First-principles data

According to MACE-MPA-0 (machine-learned potential), Ni2AuBi in Fm-3m has a bulk modulus of 108 GPa.
At the MACE-MPA-0 (machine-learned potential) level, FeCo<sub>2</sub>Pd<sub>2</sub> in I4/mmm shows a bulk modulus of 153 GPa.
At the PET-MAD-S 1.6 (machine-learned potential) level, W2NbGeSi5 in I4mm shows a bulk modulus of 183 GPa.
At the MACE-MPA-0 (machine-learned potential) level, Ta<sub>2</sub>VAl<sub>9</sub> in Fmmm shows a bulk modulus of 151 GPa.
According to PET-OMat-S (machine-learned potential), caesium copper trichloride in Pm-3m has a bulk modulus of 36 GPa. In experiments on CsCuCl3 (distorted hexagonal perovskite, P6522), the bulk modulus is 17 GPa (300 K, synchrotron powder XRD in diamond anvil cell).
At the SevenNet-l3i5 (machine-learned potential) level, Li2TaNbO6 in P4/m shows a bulk modulus of 143 GPa.
At the PBE level, α-PbO2-type GeO2 in Pbcn shows a bulk modulus of 205 GPa. In experiments on it, the bulk modulus is 256 GPa (powder, diamond-anvil X-ray diffraction).
At the PET-MAD-S 1.6 (machine-learned potential) level, TiTa2N3 in I4/mmm shows a bulk modulus of 266 GPa.
According to LDA, 1T-zirconium(IV) selenide in P-3m1 (on the lattice of SnSe2) has a bulk modulus of 33 GPa.
At the PET-MAD-S 1.6+D3(BJ) (machine-learned potential) level, ordered Ga<sub>0.2</sub>Al<sub>0.8</sub>P in Imm2 shows a bulk modulus of 82 GPa.
According to PET-MAD-S 1.6 (machine-learned potential), BeHgZn6S8 in P3m1 has a bulk modulus of 74 GPa.
According to EAM (force field), TiWAl<sub>2</sub>Co<sub>2</sub> in C222<sub>1</sub> has a bulk modulus of 144 GPa.
At the PBE level, TiMoCr<sub>2</sub> in Fm-3m shows a bulk modulus of 209 GPa.
At the LDA level, In2AlBi3 in P3m1 shows a bulk modulus of 42 GPa.
At the SevenNet-l3i5 (machine-learned potential) level, Ga4P3Sb in Amm2 (on the lattice of In4P3Sb) shows a bulk modulus of 12 GPa.
According to PET-OMat-S (machine-learned potential), Ta in Im-3m has a bulk modulus of 187 GPa. Experiment gives Ta (Im-3m) a bulk modulus of 194 GPa (isothermal, pressure derivative fixed from ultrasonics, diamond anvil cell XRD).